Computed values

## Pd5Ni (P4/mmm)
AM05 results
net spin moment: 0.4 μ_B/atom

## Na2MnSnSTe3 (Cm)
PBEsol+SOC results
net spin moment: 0.5 μ_B/atom

## CoBi2O6 (P-31m), +2.4% strain along [0001], no Poisson relaxation
GGA-PBEsol results
remark: doubtful: two programs disagree under PBEsol
net spin moment: 0.3 μ_B/atom

## Fe3CoMn2 (P4/mmm), at 10 GPa
PBEsol+SOC results
remark: doubtful
net spin moment: 0.4 μ_B/atom

## ZrTaFe2 (P4/mmm)
DFT-LDA results
net spin moment: 0.2 μ_B/atom

## TaVPt6 (Cmmm), (001) plane strained biaxially by +2.4%
GGA-PBEsol results
net spin moment: 0.1 μ_B/atom

## L10 NiFe (P4/mmm), (110) plane strained biaxially by +1%
GGA-PBEsol results
net spin moment: 1.6 μ_B/atom
measured: unstrained Fe0.5Ni0.5 (alloy, Fm-3m): saturation moment per atom = 1.65 μB (magnetisation)

## Mn2Ge (P63/mmc), +1% biaxial strain in the (0001) plane
DFT-LDA results
net spin moment: 1.7 μ_B/atom

## CoMn3B2 (Fmm2), on the lattice of PdMn3B2
HSE results
net spin moment: 2.0 μ_B/atom

## L12 Mn3Ge, (001) plane strained biaxially by +2%, remaining dimensions unchanged
HSEsol results
net spin moment: 3.2 μ_B/atom
measured: unstrained Mn3Ge (D0_22, I4/mmm): saturation moment per atom = 0.23 μB (298 K, composition Mn3.4Ge)

## Pd5Mn (Cmmm)
r²SCAN results
net spin moment: 1.0 μ_B/atom

## Co2AgAl (P3m1), ε_[1-100] = +2%, uniaxial
r²SCAN+rVV10 results
net spin moment: 0.9 μ_B/atom

## Mn2FeMoO6 (R3)
GGA-PBEsol results
remark: doubtful
net spin moment: 1.0 μ_B/atom

## Ti4RhAu7 (C2/m)
r²SCAN results
net spin moment: 0.4 μ_B/atom

## dicobalt boride (C2/m)
GGA-PBEsol results
net spin moment: 0.6 μ_B/atom
measured: Co2B (Al2Cu type, I4/mcm): saturation moment per atom = 0.507 μB (bulk magnetic measurements)

## Ir2Ni (P-3m1), ε_[11-20] = -2%, uniaxial
r²SCAN+rVV10 results
net spin moment: 0.2 μ_B/atom

## ilmenite nickel titanium trioxide (R-3), ε_[0001] = -1.5%, uniaxial
HSE results
remark: not the ground state
net spin moment: 0.4 μ_B/atom
measured: unstrained NiTiO3 (R-3): saturation moment per atom = 0.446 μB (in a saturating field, 1.5 K, pulsed-field magnetisation)

## YCrF6 (R-3)
PBE0 results
net spin moment: 0.4 μ_B/atom

## Ni3Ga (Pm-3m)
r²SCAN+rVV10 results
net spin moment: 0.2 μ_B/atom
measured: Ni3Ga (Pm-3m): saturation moment per atom = 0.122 μB (doped with 1 at.% Fe; printed per Fe atom, magnetization)

## MnMo2Al3 (Cmmm)
MS1 results
remark: not the ground state
net spin moment: 0.0 μ_B/atom

## MoCu2Ni (P4/mmm), on the lattice of MoRu2Ni
r²SCAN results
net spin moment: 0.8 μ_B/atom

## iron digermanide (I4/mcm)
HSE results
net spin moment: 0.7 μ_B/atom

## Co2PtNi (I4/mmm), -3% biaxial strain in the (100) plane
r²SCAN results
net spin moment: 1.3 μ_B/atom

## Cd2MnS3 (P63mc)
vdW-DF-cx results
remark: not the ground state
net spin moment: 0.8 μ_B/atom